According to r2SCAN+D4+SOC, ordered FrCs0.5K1.5Cl3 [No. 12] (remark: doubtful: it includes the strain energy of another functional's geometry) has a ΔHf of -2.23 eV per atom. At the vdW-DF-cx level, BiO4Ta [No. 8] shows a calculated smallest direct gap of 3.429 eV. Experimentally, BiO4Ta (P-1) has a band gap of 3.06 eV (powder, UV-vis diffuse reflectance). According to r2SCAN, Br6ScSnTl [No. 149] (ε_[1-100] = -1.5%, uniaxial) has an average Poisson strain of 0.704 %. According to r2SCAN, F6Fr3Sc [No. 87] has a ΔHf of -3.50 eV per atom. At the r2SCAN level, Ga2V2Y [No. 139] shows a theoretical density of 6.267 g/cc, an average nearest-neighbour interatomic distance of 2.639 Å, a lattice constant a of 3.832 Å, a unit cell dimension c of 11.92 Å and a mean distance between the gallium site and the 5 closest atoms of 2.563 Å. According to PBEsol, H5K2Mn [No. 123] (remark: not the ground state) has a ΔHf of -0.10 eV per atom. According to PBEsol, Ba2NiAuAs2 [P-6m2] (remark: doubtful) has a phonon resistivity ρph parallel to c at T = 300 K of 3158 μΩ cm. At the PET-OMAD-S (machine-learned potential) level, MoReSi [P-62m] shows a bulk modulus B of 266 GPa.